Simulation summary

SCAN predicts that SiSn (space group F-43m) has a hole mass (harmonic mean over directions) of 0.105 m_e.
PBE predicts that Cu2O (space group Pn-3m) (-0.75% uniaxial strain along [001]) has a calculated band gap of 0.44 eV. In experiments on unstrained Cu2O (Pn-3m), the band gap is 2.2 eV (0 K).
PBE gives Zn₂Ga₂O₅ (space group P6₃/mmc, hexagonal) an electron effective mass of 0.18 electron masses.
PBEsol gives SnSiO4 (space group Cmmm) (-1.5% biaxial strain in the (001) plane, other dimensions held) (remark: without LO-TO splitting) a highest zone-center phonon of 870 cm⁻¹.
PBEsol predicts that Ba2FeNbO6 (space group P4/mmm) has a lattice constant a of 3.993 Å, a lattice constant c of 8.261 Å, a density of 6.548 g/cm³, a mean distance to the nearest neighbour of 2.138 Å, a shortest distance from O to its first shell of neighbours of 1.962 Å and a longest distance from O to its first shell of neighbours of 2.169 Å.
r²SCAN predicts that ordered Hf₀.₅Zr₀.₅ReSi (space group P6̄2m, hexagonal) has a calculated band gap of 0.00 eV.
PET-OMat-S (machine-learned potential) predicts that Al3Ga2P3As2 (space group R3m) has a volume of 21.9 Å³ per atom.
PBEsol gives Al4PAsSb2 (space group Cm) (+2% biaxial strain in the (100) plane, other dimensions held) (remark: without LO-TO splitting) a highest zone-center phonon of 393 cm⁻¹.
PBEsol predicts that CuTiO₂ (space group R3̄m, rhombohedral) has a density of 5.435 g/cm³, a mean distance to the nearest neighbour of 1.901 Å, a lattice constant a of 2.913 Å, a lattice constant c of 17.89 Å and a mean distance from the Ti site to its 4 nearest neighbours of 2.021 Å.
rev-vdW-DF2 gives NbW₂MoSe₈ (space group P3m1, trigonal) (at 4 GPa) a lattice constant a of 3.294 Å, a lattice constant c of 24.88 Å, a density of 8.441 g/cm³, a mean distance to the nearest neighbour of 2.543 Å and a mean distance from the Se site to its 3 nearest neighbours of 2.543 Å.
PBEsol predicts that GeTe (space group Fm3̄m, cubic) (with the lattice vectors of MnTe) has a Poisson's ratio (Hill average) of 0.297. When unstrained GeTe (R3m) is measured, the Poisson's ratio is 0.27 (resonant ultrasound spectroscopy at room temperature).
PBE predicts that LiCoF₄ (space group P2₁/c, monoclinic) (spins antiparallel between neighbouring (001) planes) has a lattice constant a of 5.515 Å, a lattice constant b of 4.739 Å, a lattice constant c of 5.653 Å, a density of 3.515 g/cm³ and a mean distance to the nearest neighbour of 1.925 Å. In experiments on LiCoF4 (P21/c), a = 5.447, c = 5.54 Å (Guinier X-ray powder diffraction, on the paper's own axes).
HSE06 gives La₂TiBiO₆ (space group R3, rhombohedral) (at 4 GPa) a largest spin moment on one atom of 0.106 μB.
r²SCAN gives ordered MnSe₀.₅Te₀.₅ (space group P6̄m2, hexagonal) (ε_biax = +1% in the (112̄0) plane) a calculated smallest direct gap of 1.170 eV. In the lab, MnSe0.5Te0.5 (alloy, P63mc) shows a band gap of 2.7 eV (film, UV-visible optical transmission).
PET-OMat-S (machine-learned potential) predicts that CdNiS₂ (space group Fd3̄m, cubic) has a shear modulus (Hill average) of 31.37 GPa, a Young's modulus (Hill average) of 83.12 GPa, an elastic constant C11 of 146.2 GPa, an elastic constant C12 of 45.54 GPa and an elastic constant C44 of 22.63 GPa.
PBEsol predicts that Ti₄C₃ (space group R3̄m, rhombohedral) (ε_biax = +3% in the (101̄0) plane, all other strains zero) (remark: doubtful) has an energy relative to the unstrained cell of 24.93 meV/atom.
r²SCAN gives Hf₃Ge₂ (space group P4/mbm, tetragonal) (ε_biax = -2% in the (110) plane) a lattice constant a of 7.099 Å, a lattice constant c of 3.628 Å, a density of 12.37 g/cm³, a mean distance to the nearest neighbour of 2.678 Å, a shortest distance from Ge to its first shell of neighbours of 2.568 Å and a longest distance from Ge to its first shell of neighbours of 2.825 Å. Measurements on unstrained Hf3Ge2 (U3Si2 type, P4/mbm) find a = 7.06, c = 3.72 Å.
PBEsol predicts that HfZrCN (space group Pm, monoclinic) ([010] axis strained uniaxially by +2%) has a volume of 12.2 Å³ per atom.
r²SCAN predicts that TaW2 (space group I4/mmm) (remark: doubtful: it includes the strain energy of another functional's geometry) has a formation energy of -0.11 eV per atom.
Stillinger-Weber (force field) predicts that wurtzite ZnSe (space group P6₃mc, hexagonal) (ε_biax = +1% in the (0001) plane) has a volume of 23.0 Å³ per atom. When unstrained ZnSe (P63mc) is measured, the volume is 22.39 Å³/atom (diffraction).
RPBE predicts that Ti₂Zr₂MoC₅ (space group R3m, rhombohedral) has a calculated band gap of 0.00 eV.
revPBE predicts that PbCuOF (space group P4/nmm) has a formation energy of -1.07 eV per atom.
PBEsol gives Pb₇Bi₄Se₁₃ (space group C2/m, monoclinic) ([100] axis strained uniaxially by +0.5%) a hole mass (harmonic mean over directions) of 1.314 m_e, an energy relative to the unstrained cell of 0.091 meV/atom and a uniaxial stress, positive in tension of 0.215 GPa.
PBE gives Ta2O5 (space group Pmm2) an electron effective mass of 0.57 electron masses.
PBEsol predicts that AsVTe4 (space group Cmmm) (at 0.5 GPa) has a density of states within about 0.2 eV of the Fermi level of 0.866 states/eV per atom, a spin polarisation near the Fermi level of 37.08 % and a largest spin moment on one atom of 1.276 μB.
PBE gives YNiSnSb (space group I-42d) a volume of 23.9 Å³ per atom.
PBEsol gives TiO₂ (space group Fd3̄m, cubic) (remark: without LO-TO splitting) a highest zone-center phonon of 994 cm⁻¹. Measurements on TiO2 (rutile, P42/mnm) find a highest zone-centre phonon of 826 cm⁻¹ (Raman).
LDA gives Ge6S3SeTe2 (space group C2/m) a formation energy of -0.21 eV per atom.
LDA gives ordered BiSbSe₀.₅Te₂.₅ (space group Cm, monoclinic) a volume of 31.0 Å³ per atom.
PBE predicts that MgGeZn2O4 (space group P-42m) has a density of 4.566 g/cm³, a mean distance to the nearest neighbour of 2.031 Å, a lattice constant a of 4.754 Å, a lattice constant c of 4.694 Å and a mean distance from the Ge site to its 4 nearest neighbours of 2.144 Å.
optB86b-vdW predicts that ordered NbS₁.₅Te₀.₅ (space group Pmn2₁, orthorhombic) (remark: doubtful: it includes the strain energy of another functional's geometry) has a formation energy of -1.00 eV per atom.
r²SCAN predicts that LiLa₂FeO₆ (space group R3̄, rhombohedral) (ε_biax = +1.2% in the (0001) plane) has a magnetic moment of 0.30 μB per atom.